* LaCuPt2Zn2 (space group Cccm): SevenNet-0 (machine-learned potential) V/N 17.9 A^3/atom
* delafossite ScCuO2 (space group R-3m), -0.8% uniaxial strain along [1-100]: r2SCAN+D3(BJ)-ATM V/N 12.6 A^3/atom; vs expt.: unstrained ScCuO2 (R-3m): volume = 12.75 Å³/atom (diffraction)
* CuPt-ordered In<sub>2</sub>AsSb: r2SCAN V/N 31.8 A^3/atom
* MgY<sub>2</sub>O<sub>4</sub> (space group Fd-3m): PBEsol V/N 14.2 A^3/atom
* MgMo<sub>2</sub>Pt<sub>3</sub> (space group P4/mmm): PBEsol lowest ω<sub>opt</sub>(Γ) (< 0 if imaginary) 67.13 cm^-1, phonon-induced electrical resistivity parallel to the basal plane at 300 K 27.29 micro-ohm cm, phonon-induced electrical resistivity in the c direction at 300 K 23.74 micro-ohm cm, EPC constant λ 0.572, electron mean free path (EMFP) at 300 K 5.418 nm
* ZrTaNb<sub>2</sub>Ge<sub>2</sub> (space group P4mm): PBEsol DOS within ~0.4 eV of E<sub>F</sub> 0.438 states/eV per atom, highest phonon frequency at q = 0 for the cell used in the calculation 311.2 cm^-1
* nickel titanium (space group P4/nmm): r2SCAN+rVV10 E<sub>form</sub> -0.28 eV atom⁻¹; vs expt.: TiNi (CsCl type, Pm-3m): formation enthalpy = -15.9 kcal/mol (298 K)
* InGa<sub>3</sub>P<sub>2</sub>Sb<sub>2</sub> (space group R3m), +4.5% shear, axes [11-20] and [1-100]: r2SCAN lowest ω<sub>opt</sub>(Γ) (< 0 if imaginary) 31.68 cm^-1
* SrTiF5 (space group C2/c), at 1.5 GPa: r2SCAN highest spin magnetic moment among all atomic sites 0.756 μ_B
* Mg<sub>6</sub>AuAg (space group I4/mmm): r2SCAN ρ<sub>calc</sub> 4.719 g/cm3, mean nearest-neighbour distance 2.896 Å, length of lattice vector a 4.797 Å, lattice constant c 13.78 Å, mean distance between the gold site and the 8 closest atoms 2.836 Å
* Cs<sub>2</sub>MoOF<sub>5</sub> (space group I4mm), biaxially strained by -1.2% in the (001) plane: PET-OMat-S+D3(BJ) (machine-learned potential) V/N 21.5 A^3/atom
* LiTaIrGa (space group F-43m): PET-OMat-S (machine-learned potential) V/N 14.6 A^3/atom
* Ba<sub>2</sub>YAu<sub>5</sub>S<sub>6</sub> (space group C2/m): PBEsol theoretical E<sub>gap</sub> 0.56 eV
* Ge4O2SBr2 (space group C2/m): HSE06 theoretical minimum direct energy gap 1.770 eV
* V2Mn (space group I4/mmm), -1.5% biaxial strain in the (110) plane, other dimensions held: HISS (remark: without LO-TO splitting) highest Γ-point phonon frequency 438 cm^-1
* MoPt2-type WPt<sub>2</sub>, pressure: 12 GPa: HISS DOS within ~0.2 eV of E<sub>F</sub> 0.388 states/eV per atom, Fermi-surface average of v<sub>F</sub> 7.510 10⁵ m/s